- rutile GeO2 [P42/mnm]: PET-OMAD-S (machine-learned potential) bulk modulus 228 GPa; vs experimental value: bulk modulus 259 GPa (single crystal, ultrasonics)
- rock-salt CTi, at 3 gigapascals: LDA density of states within about 0.2 eV of the Fermi level 0.145 states/eV per atom
- MoN₂Ti [P-6m2]: r2SCAN lowest optical phonon at the zone centre (negative if imaginary) 162.6 cm⁻¹, resistivity from phonons at 300 K (in the basal plane) 84.76 μΩ cm, resistivity from phonons at 300 K (along c) 131.4 μΩ cm, electron-phonon coupling constant λ 1.168, electrons' mean free path at 300 K 1.518 nm
- diamond (C), (001)-plane biaxial strain: -2%: revPBE mean electron effective mass 0.40 m_e; vs experimental value: unstrained C (diamond, Fd-3m): electron mass 0.386 m_e (single crystal, conductivity, time-resolved cyclotron resonance)
- cubic CTa, at 8 gigapascals: LDA (VWN) calculated band gap 0.0 eV
- c-BP, under biaxial strain of -4.5% in the (111) plane, other dimensions fixed: PBEsol+D3(BJ) mean electron effective mass 0.34 m_e; vs experimental value: unstrained BP (zincblende, F-43m): electron mass 0.67 m_e (300 K)
- ordered Mg₀.₅Zn₀.₅O [P-4m2], (100)-plane biaxial strain: -2%: PBE calculated smallest direct gap 1.724 eV; vs experimental value: Mg0.5Zn0.5O (alloy, P63mc): band gap 4.5 eV (film)
- ordered YCd₀.₇₅Hg₀.₂₅ [Im-3m]: PBEsol density of states within about 0.4 eV of the Fermi level 0.953 states/eV per atom, shear modulus (Hill average) 28.15 GPa, Young's modulus (Hill average) 74.02 GPa, highest zone-centre vibration of the computed cell 166.8 cm⁻¹, energy of mixing from YCd and YHg in the Pm-3m structure 1.728 meV/atom, Poisson's ratio (Hill average) 0.315
- sphalerite TeZn: PW91 volume 29 Å³/atom; vs experimental value: volume 28.08 Å³/atom (diffraction)
- moissanite-6H (CSi), P63mc symmetry prior to optimization: LDA (remark: doubtful: it includes the strain energy of another functional's geometry) energy relative to the zinc blende structure -1.01 meV/atom
- hexagonal InN: PBEsol on HSE06 bands + SOC electron mobility at 300 K (mean over directions) 4926 cm²/(V s), electron mobility at 300 K (in the basal plane) 5154 cm²/(V s), electron mobility at 300 K (along c) 4472 cm²/(V s), hole mobility at 300 K (mean over directions) 51.60 cm²/(V s), hole mobility at 300 K (in the basal plane) 56.64 cm²/(V s), hole mobility at 300 K (along c) 41.53 cm²/(V s); vs experimental value: electron mobility 3200 cm²/(V s) (wurtzite, 298 K, low doping), hole mobility 30 cm²/(V s) (wurtzite, 300 K)
- TiOS [P213]: PET-OMAD-S (machine-learned potential) (remark: without LO-TO splitting) highest zone-center phonon frequency 556 cm-1
- GeSiTa [I4mm]: PBEsol density of states within about 0.2 eV of the Fermi level 0.274 states/eV per atom, mean Fermi velocity 7.747 10⁵ m/s, Drude plasma energy (mean over directions) 5.673 eV, Drude plasma energy (in the basal plane) 6.039 eV, Drude plasma energy (along c) 4.859 eV, resistivity times mean free path, ρλ (mean over directions) 13.08 10⁻¹⁶ Ω m²
- HfTaNb2N4 [P4mm]: r2SCAN volume 11 Å³/atom
- wurtzite CdS [P63mc], at 2 GPa: PBE volume 26 Å³/atom; vs experimental value: CdS (P63mc) at ambient pressure: volume 25.12 Å³/atom (diffraction)
- CN₃Zr₄ [Pm-3m]: PBEsol volume 12 Å³/atom